Calculated properties

Crystal; Space group; expt.; Method; Remark; Bulk elastic modulus [GPa]
rhombohedral Sc3C; R-3c, no. 167; -; DFT (PBEsol); -; 84
monoclinic CuAgSr2Se4; C2/m, no. 12; -; MACE-MPA-0 (machine-learned potential); -; 36
trigonal Ga2Au2ScBa; P-3m1, no. 164; -; HISS; -; 71
trigonal Ga2SbN2As; P3m1, no. 156; -; SOGGA; -; 94
LaYIn2O6; Pmn21; -; DFT (PBEsol); -; 156
rhombohedral RhYH6; R-3m, no. 166; -; DFT (r2SCAN); -; 81
tetragonal BiTl3Se4; I4/mmm, no. 139; -; DFT (PBEsol); -; 48
Mg2Cu3Ge; R-3m; -; PET-OMat-S (machine-learned potential); -; 87
tetragonal ScCaSb; P4/nmm, no. 129; -; PET-OMAD-S (machine-learned potential); -; 49
cubic Ag2Sb; Fm-3m, no. 225; -; hybrid DFT (HSE06); -; 63
Mg2CoZn2In; C2/m; -; PET-OMat-S (machine-learned potential); -; 74
tetragonal barium molybdate; I41/amd, no. 141; BaMoO4 (scheelite, I41/a): bulk modulus 56 GPa (high-pressure synchrotron powder X-ray diffraction); PET-OMat-S (machine-learned potential); -; 49
tetragonal ZnKSb; P4/nmm, no. 129; -; DFT (PBEsol); -; 26
Y3Ir2Au; P4/mmm; -; MACE-MPA-0 (machine-learned potential); -; 108
monoclinic Cs5F4Cl; C2/m, no. 12; -; PET-MAD-S 1.6 (machine-learned potential); -; 20
Lu2HfIr3Co3In3; Imm2; -; PET-OMat-S (machine-learned potential); not the ground state; 144
monoclinic Ti2Ru2CN; Pm, no. 6; -; PET-OMat-S (machine-learned potential); -; 222
rhombohedral CrRbS2; R3m, no. 160; -; SevenNet-l3i5 (machine-learned potential); -; 52
half-Heusler IrNbGe; F-43m, no. 216; -; DFT (r2SCAN); -; 207
orthorhombic Mo2Hf2C3N; Pmmm, no. 47; -; PET-OMAD-S (machine-learned potential); -; 267
tetragonal ZnHg2MgSe4; P-42m, no. 111; -; DFT (PBEsol); -; 53
hexagonal MoW5N6; P-62m, no. 189; -; PET-OMat-S (machine-learned potential); -; 358
orthorhombic W2ZrTiN4; Amm2, no. 38; -; DFT (PBEsol); -; 329
AlSnS2; I4/mcm; -; MACE-MPA-0 (machine-learned potential); -; 34
tetragonal ZnCd4S4Te; I-4m2, no. 119; -; Stillinger-Weber (force field); -; 63
orthorhombic GaPd2Mg2; Immm, no. 71; -; PET-OMat-S (machine-learned potential); -; 81
trigonal Ti2TaS5Se; P3m1, no. 156; -; r2SCAN+D3(BJ); -; 48
Nb2CSb MAX phase; P63/mmc; -; MACE-MPA-0 (machine-learned potential); -; 195
monoclinic Ir7NiTa4; C2/m, no. 12; -; DFT (PBEsol); -; 319
orthorhombic GaAu3Sr2; Pmm2, no. 25; -; PET-OMAD-S (machine-learned potential); -; 54
Ta2Ti2GeSi; P4mm; -; SOGGA; -; 187
CuGa3As2Se2; P-4m2; -; PET-MAD-S 1.6 (machine-learned potential); -; 63